Computed values

tetragonal Sn₅TaO₈ (space group #117); r²SCAN; computed E_gap: 0.00 eV
Li7Pt2Ag9Sn6 (space group Pmm2); r²SCAN; modulus of rigidity (G): 21 GPa; modulus of elasticity in tension: 58 GPa
(100)-oriented orthorhombic Li₂HgSn₂F₁₂ surface (space group #35); r²SCAN+rVV10; E_vac − E_VBM: 9.68 eV
La2Ni2Cu (space group Cmcm); r²SCAN; atomic volume: 21.1 Å³/atom
triclinic GdYGaAlO₆ (space group #2); HSE; ΔE_f: -3.12 eV atom⁻¹
monoclinic LiAgMg₂Pd(PO₄)₂(SO₄) (space group #15); r²SCAN+rVV10; atomic volume: 10.9 Å³/atom
hexagonal Sc₃TaC₂NBr (space group #186); r²SCAN; net spin moment: 0.00 μ_B/atom
cubic KBa₃GeSe₃ (space group #217); r²SCAN; ΔE_f: -1.78 eV atom⁻¹
hexagonal Ac₅Ge₃ (space group #193); r²SCAN+rVV10; mass density: 8.20 g/cm³; E_compound − E_competing phases: 61 meV/atom; cohesive energy (E_coh): 4.63 eV atom⁻¹; Fermi-level density of states: 0.71 per eV per atom
SrSi4O9 (space group P21), carriers: electrons; HSE; smallest HSE06 direct gap between the first and second conduction bands near the band edge (up to 5 eV): 1.40 eV
trigonal MoBTe₃ (space group #164); HSE; computed E_gap: 1.32 eV
orthorhombic Ba₃AlO₃NHF (space group #62); r²SCAN+rVV10; ΔE_f: -2.67 eV atom⁻¹
rhombohedral K₃B₆O₁₀Br (space group #160); r²SCAN; self-trapping energy E_ST of a hole: 0.72 eV; separation between the STH level and the top of the valence band: 1.51 eV
tetragonal BaSr₄Zn₂TiN₆ (space group #129); r²SCAN; mass density: 4.88 g/cm³; E_compound − E_competing phases: 13 meV/atom; cohesive energy (E_coh): 4.20 eV atom⁻¹
chalcopyrite InGaP2 (space group I-42d); r²SCAN; net spin moment: 0.00 μ_B/atom
hexagonal NbPo₂ (space group #194); r²SCAN+rVV10; modulus of rigidity (G): 18 GPa; modulus of elasticity in tension: 45 GPa
Mg5O4(OH)F (space group P-3m1); r²SCAN+rVV10; net spin moment: 0.00 μ_B/atom
Sr8Bi2Te5 (space group I4/mmm); r²SCAN+rVV10; mass density: 4.79 g/cm³; E_compound − E_competing phases: 136 meV/atom; cohesive energy (E_coh): 3.80 eV atom⁻¹; Fermi-level density of states: 0.10 per eV per atom
cubic Nb₄Ru₅Sn₄ (space group #215); r²SCAN; compression modulus: 186 GPa
(010)-oriented orthorhombic GaAlSb₂ surface (space group #31); r²SCAN+rVV10; E_vac − E_VBM: 4.90 eV
tetragonal BeNb₄S₄ (space group #140), no spin; r²SCAN; ΔE_f: -0.93 eV atom⁻¹
(210)-oriented A15 V₃Sb surface (space group #223); GGA-PBEsol; electron work function: 4.25 eV
monoclinic germanium disulfide (space group #11); r²SCAN+rVV10; atomic volume: 22.2 Å³/atom; vs lab value: GeS2 (I-42d): volume = 22.88 Å³/atom (diffraction)
orthorhombic Mn₄Sb₂O₉ (space group #60); r²SCAN+U; compression modulus: 135 GPa
BaMgTe2 (space group Fdd2); r²SCAN+rVV10; computed E_gap: 2.29 eV
triclinic Cr₂Ti₂O₇ (space group #2), pair: Cr Ti; a learned potential, in random cells that it relaxed and DFT didn't; ordering energy from a machine-learning potential, with cells relaxed by the potential rather than by DFT: 21 meV/atom
MgAs2O6 (space group C2/c); HSE; net spin moment: 0.00 μ_B/atom
PtGeTe (space group Pca21); r²SCAN+rVV10; net spin moment: 0.00 μ_B/atom
(100)-oriented tetragonal SrCa₃N₂F₂ surface (space group #115); DD-RSH-CAM, as a correction to r²SCAN (remark: from the mean of two faces 0.5 eV apart; about 0.6 eV less on a face of like energy); depth of the DD-RSH-CAM conduction band minimum below the vacuum level: 0.21 eV; ionisation energy of the most stable surface (DD-RSH-CAM): 3.07 eV
monoclinic GeNb₂Se₄ (space group #14); r²SCAN+rVV10; atomic volume: 22.3 Å³/atom
orthorhombic CaPbFeAlO₅ (space group #19); r²SCAN+U; mass density: 5.91 g/cm³; E_compound − E_competing phases: 57 meV/atom
monoclinic Al₃₁Sn₁₆SbTe₁₆ (space group #3); HSEsol; computed band gap with SOC: 1.01 eV; mass density: 4.28 g/cm³; E_compound − E_competing phases: 98 meV/atom